With PET-OMAD-S+D3(BJ) (machine-learned potential), we obtain for zinc-blende CuCl a volume of 17.9 Å³ per atom. As measured, it has a volume of 19.90 Å³/atom (diffraction).

With r²SCAN, we obtain for NaSbTe2 (C2/m) a volume of 31.7 Å³ per atom.

Calculations on Sc2SiGeO7 (No. 8) with GGA-PBE yield a volume of 12.3 Å³ per atom.

Calculations on InGaN2 (No. 115) with GFN1-xTB (tight binding) yield a volume of 14.8 Å³ per atom.

With SevenNet-0 (machine-learned potential), we obtain for CsBSe3 (P21/c) a volume of 31.2 Å³ per atom. In the lab, it shows a volume of 28.56 Å³/atom (diffraction).

With PET-OMat-S (machine-learned potential), we obtain for HfNiGe2 (No. 31) a volume of 16.3 Å³ per atom.

Calculations on CdZnSe2 (P-4m2) with Stillinger-Weber (force field) yield a volume of 25.1 Å³ per atom.

Calculations on PbBi (No. 123) with GGA-PBE yield a volume of 32.3 Å³ per atom.

With GGA-PBEsol, we obtain for Ru4CoNiAl6 (No. 65) a volume of 12.7 Å³ per atom.

Calculations on ZrPtSi2 (No. 31) with r²SCAN yield a volume of 15.7 Å³ per atom.

With MACE-MPA-0+D3(BJ) (machine-learned potential), we obtain for beta-NaFeO2-type ZnGeN2 a volume of 11.6 Å³ per atom. When it is measured, the volume is 11.40 Å³/atom (diffraction).

Calculations on TiN (P-6m2) with SevenNet-0 (machine-learned potential) yield a volume of 9.9 Å³ per atom. When TiN (Fm-3m) is measured, the volume is 9.51 Å³/atom (diffraction).